Calculated properties

ZrNb5N6 (Cmmm), at 3 GPa by DFT-r2SCAN → lattice parameter a 4.406 angstrom, lattice parameter b 13.34 angstrom, lattice constant c 4.436 angstrom, density 8.146 g/cm³, average nearest-neighbor distance 2.182 angstrom, shortest center-to-vertex distance in the N coordination polyhedron 2.155 angstrom
trigonal S1 Zn1 (P3m1, #156) by DFT-PBEsol → lattice parameter a 3.787 angstrom, lattice constant c 43.35 angstrom, density 4.206 g/cm³, average nearest-neighbor distance 2.320 angstrom, shortest center-to-vertex distance in the Zn coordination polyhedron 2.319 angstrom, distance from Zn to its farthest first-shell neighbor 2.325 angstrom [measured: S1 Zn1 (phase not stated): density 4.075 g/cm³]
cubic Mg2 Pt1 (Fm-3m, #225) by SCAN (remark: doubtful: it includes the strain energy of another functional's geometry) → heat of formation -0.80 eV atom⁻¹ [measured: Mg2 Pt1 (I4/mcm): formation enthalpy -196 kJ/mol (at 298 K, by solution calorimetry)]
monoclinic Br8 P1 Ta1 (P2/m, #10) by PBE+D3(BJ) → heat of formation -0.78 eV atom⁻¹